Computed values

| Formula | Symmetry | Functional | Formation energy [eV atom⁻¹] | lab value |
|---|---|---|---|---|
| orthorhombic bismuth oxyselenide | Pnma | r2SCAN+rVV10 | -1.02 | Bi2O2Se (I4/mmm): formation enthalpy -438 kJ/mol (give or take 0.035, at 298 K, from decomposition pressures) |
| tetragonal RbAg2PS4 | I-42m | r2SCAN+rVV10 | -0.59 | - |
| tetragonal Mn3Rh4Sb | I4/mmm | DFT-r2SCAN | -0.53 | - |
| orthorhombic La2Ir3Si2 | Cmcm | DFT-PBE | -0.94 | - |
| orthorhombic NaCaFe4P4 | Cmmm | r2SCAN+rVV10 | -0.59 | - |
| rhombohedral TlLaS2 | R-3m | HSEsol | -1.66 | - |
| monoclinic U2O3Cl4 | C2/m | r2SCAN+rVV10 | -2.73 | - |
| Ni2GaOF5 | I41md | r2SCAN+U | -2.32 | - |
| monoclinic Li2PbO2 | P2_1/m | DFT-r2SCAN | -1.66 | - |
| orthorhombic MnFeO3 | Pna2_1 | r2SCAN+U | -1.78 | - |
| orthorhombic iron sesquioxide | Pbca | r2SCAN+U | -1.67 | Fe2O3 (hematite, R-3c): formation enthalpy -196.5 kcal/mol (298 K) |
| Tl2HfTeO6 | Fm-3m | r2SCANh | -1.74 | - |
| monoclinic Na2NiRhO6 | C2/c | r2SCAN+U | -1.10 | - |
| orthorhombic GdAg2 | Imma | r2SCAN+rVV10 | -0.24 | - |
| AcVF6 | R-3 | r2SCAN+rVV10 | -3.96 | - |
| cubic Ca12Pt7 | Im-3 | DFT-r2SCAN | -0.70 | - |
| cubic sodium hexafluoroniobate | Fm-3m | r2SCAN+U | -3.38 | - |
| BaCdS2 | P3121 | HSEsol | -1.47 | - |
| hexagonal Nb4ReN3H2 | P-6m2 | DFT-r2SCAN | -0.81 | - |
| half-Heusler yttrium palladium bismuthide | - | DFT-PBE | -0.95 | - |
| Zr2Re3Fe | R-3m | DFT-r2SCAN | -0.37 | - |
| Mn2NbSn | P42/mmc | DFT-r2SCAN | -0.04 | - |
| orthorhombic Ba2CuPdO4 | Amm2 | r2SCAN+rVV10 | -1.85 | - |
| PbTaO3 | Fd-3m | DFT-PBE | -2.21 | - |